Q: What does r2SCAN+rVV10 give for Ru₂Hg₂O₇ pyrochlore?
A: The maximum atomic magnetic moment μ_max is 1.29 μ_B, the μ_0M_s is 0.00 T and the E(lowest non-FM order) − E(FM) is -121 meV per magnetic atom.

Task: estimate the HSEsol result for CrAl₂₄Y₇O₄₈ in C2, No. 5 (remark: the magnetic order is undecided).
Answer: maximum atomic magnetic moment μ_max 2.49 μ_B and μ_0M_s 0.04 T

Q: What does r2SCAN give for HgTb₄S₂ in R-3m, No. 166 (remark: 4f moments left out; the magnetic order is undecided)?
A: The maximum atomic magnetic moment μ_max is 0.09 μ_B, the μ_0M_s is 0.04 T and the modulus of the electron spin polarization P(EF) is 32 %.

Task: estimate the r2SCAN+rVV10 result for GdLi₃Br₆ in C2, No. 5 (remark: the magnetic order is undecided).
Answer: maximum atomic magnetic moment μ_max 6.97 μ_B, μ_0M_s 0.32 T and E(lowest non-FM order) − E(FM) 0.0 meV per magnetic atom

Task: estimate the r2SCAN result for MgY₃ in P6₃/mmc, No. 194.
Answer: maximum atomic magnetic moment μ_max 0.07 μ_B, μ_0M_s 0.00 T, modulus of the electron spin polarization P(EF) 0.00 % and E(lowest non-FM order) − E(FM) -4 meV per magnetic atom

Task: estimate the r2SCAN result for Ga₂Fe₄Mn₂H in P4/mmm, No. 123.
Answer: maximum atomic magnetic moment μ_max 2.65 μ_B, μ_0M_s 1.79 T, modulus of the electron spin polarization P(EF) 55 % and E(lowest non-FM order) − E(FM) 73 meV per magnetic atom

Q: What does r2SCANh give for Cu16Zn8Sn7MoS32 in Cm (remark: the magnetic order is undecided)?
A: The maximum atomic magnetic moment μ_max is 1.21 μ_B and the μ_0M_s is 0.02 T.

Task: estimate the r2SCAN result for ZnMn₃N antiperovskite (remark: the magnetic order is undecided).
Answer: maximum atomic magnetic moment μ_max 3.10 μ_B, μ_0M_s 1.94 T, modulus of the electron spin polarization P(EF) 56 % and E(lowest non-FM order) − E(FM) -1 meV per magnetic atom
In the lab, it shows an ordered moment of 1 μB (cubic, for Mn, 4.2 K, Mn II site).

Q: What does r2SCAN+rVV10 give for SnNi₆TeSe in I4mm, No. 107 (remark: the magnetic order is undecided)?
A: The maximum atomic magnetic moment μ_max is 0.23 μ_B, the μ_0M_s is 0.02 T, the modulus of the electron spin polarization P(EF) is 18 % and the E(lowest non-FM order) − E(FM) is 0.0 meV per magnetic atom.

Q: What does HSE06 give for monoclinic MnNiLa₂O₆?
A: The maximum atomic magnetic moment μ_max is 2.68 μ_B, the μ_0M_s is 0.50 T and the E(lowest non-FM order) − E(FM) is 25 meV per magnetic atom.
In the lab, it shows a net moment of 0.495 μB/atom (roughly, at 5 K, from the saturation magnetisation, on a polycrystal). In the lab, MnNiLa2O6 (double perovskite) shows an ordered moment of 3 μB (ceramic, for Mn, neutron diffraction).

Q: What does r2SCAN give for OsSc₈Gd₇O₁₆ in R3m, No. 160 (remark: the magnetic order is undecided)?
A: The maximum atomic magnetic moment μ_max is 6.87 μ_B and the μ_0M_s is 0.00 T.

Q: What does r2SCAN+U give for NiZrB₂O₆ in R-3, No. 148?
A: The maximum atomic magnetic moment μ_max is 1.74 μ_B, the μ_0M_s is 0.00 T and the E(lowest non-FM order) − E(FM) is -1 meV per magnetic atom.